At the r²SCAN level, AgCuMnSiTe4 in I-4 shows a lowest optical phonon frequency at Γ (imaginary shown as negative) of 39.78 cm-1.
At the r²SCAN+D4 level, tetragonal LiLa$_2$CuO$_2$S$_2$ in P$\bar{4}$m2, no. 115 shows a lowest optical phonon frequency at Γ (imaginary shown as negative) of 73.06 cm-1, a mean high-frequency relative permittivity of 5.789, a directionally averaged long-wavelength refractive index of 2.406 and a birefringence Δn (n$_e$ − n$_o$) of -0.114.
According to PBEsol, Ta3Nb5 in P4/mmm has a resistivity ρ at 300 K of 17.6 uOhm cm.
According to PBEsol, trigonal Mg$_2$Cd$_4$S$_3$Se$_3$ in P3m1, no. 156 (-1% biaxial strain in the (0001) plane) (remark: doubtful) has a mean high-frequency relative permittivity of 5.973 and a directionally averaged long-wavelength refractive index of 2.444.
At the PET-OMat-S (machine-learned potential) level, trigonal SrAg$_2$Te$_2$ in P$\bar{3}$m1, no. 164 shows a lowest optical phonon frequency at Γ (imaginary shown as negative) of 30.95 cm-1.
At the PBEsol level, BeInAlTe3Se in P1 shows a density ρ of 5.119 g cm⁻³, a ⟨d$_{NN}$⟩ of 2.414 Å, an a-axis length of 5.909 Å, a cell parameter along the b axis of 5.919 Å, a unit cell dimension c of 7.010 Å and an average distance from Se to its 3 nearest neighbors of 2.431 Å.
At the r²SCAN level, rhombohedral NaBiHf$_2$O$_6$ in R3, no. 146 (remark: without LO-TO splitting) shows a highest optical phonon frequency at Γ of 798 cm-1.
According to HSE06, tetragonal CaAl$_2$Te$_4$ in P4/nbm, no. 125 (+1% biaxial strain in the (001) plane) has a calculated band gap E$_g$ of 2.00 eV.
According to PBEsol, tetragonal TiPt$_2$Ag in I4/mmm, no. 139 has a cell volume per atom of 15.1 Å³ per atom.
At the rVV10 level, trigonal Pt$_3$SSe$_2$Te$_3$ in P3m1, no. 156 (+3% uniaxial strain along [1-100]) shows a strain-induced change in total energy of 6.363 meV per atom and an applied uniaxial stress (σ > 0 for tension) of 2.934 GPa.
According to PBEsol+D3(BJ), monoclinic Rb$_4$H$_2$O$_2$BrCl in Pm, no. 6 has a conduction-band effective mass of 0.39 m0.
At the PBEsol level, cubic In$_4$P$_3$Bi in P$\bar{4}$3m, no. 215 (on the lattice of In4As3Bi) (remark: without LO-TO splitting) shows a highest optical phonon frequency at Γ of 256 cm-1.
According to HSE06, trigonal Ba$_3$SSe$_2$ in P$\bar{3}$m1, no. 164 has a cell volume per atom of 35.3 Å³ per atom.
At the r²SCAN+rVV10 level, monoclinic SnMo$_2$S$_5$Se in Cm, no. 8 (-2% biaxial strain in the (001) plane) shows a lowest optical phonon frequency at Γ (imaginary shown as negative) of 79.12 cm-1.
At the revPBE0+SOC level, NaSc2BiO6 in R3 (at 4 GPa) (remark: without LO-TO splitting) shows a highest optical phonon frequency at Γ of 678 cm-1.
At the PBEsol level, orthorhombic BaAg$_2$SiSe$_4$ in I222, no. 23 shows an incompressibility of 41 GPa.
According to PBEsol, Ti6CoCuRh4 in I4/mmm (remark: doubtful) has a net magnetic moment μ of 0.08 μB per atom.
At the rVV10 level, hexagonal TiMoSe$_2$Te$_2$ in P$\bar{6}$m2, no. 187 (remark: without LO-TO splitting) shows a highest optical phonon frequency at Γ of 307 cm-1.
According to r²SCAN, orthorhombic HfW$_2$Si$_6$ in C222, no. 21 has a ΔH$_f$ of -0.30 eV atom⁻¹.
At the PBEsol level, orthorhombic Cs$_2$Li$_4$AsSb in Pmm2, no. 25 shows a modulus of rigidity (Hill average) of 10.86 GPa, a Young's modulus (Voigt–Reuss–Hill average) of 27.20 GPa, a polycrystalline Poisson's ratio ν (Hill average) of 0.252, a longitudinal sound velocity v$_l$ (polycrystalline) of 3.026 km/s and a polycrystalline transverse sound velocity of 1.742 km/s.
At the r²SCAN level, PdAg in C2/m shows an average distance from the Ag site to its 12 nearest neighbors of 2.834 Å.
At the HSE06 level, CsRb3Ni2O4 in Amm2 shows a calculated band gap E$_g$ of 3.82 eV.
At the r²SCAN level, trigonal TaNb$_2$HfC$_4$ in P3m1, no. 156 shows a lowest optical phonon frequency at Γ (imaginary shown as negative) of 83.63 cm-1.
According to GFN1-xTB (tight binding), MnP-type NiSi in Pnma (-2% uniaxial strain along [100]) (remark: doubtful: it relaxed to a cell whose proportions differ from the given one's by over 8%) has a cell volume per atom of 13.9 Å³ per atom. As measured, unstrained NiSi (Pnma) has a volume of 12.09 Å³/atom (diffraction).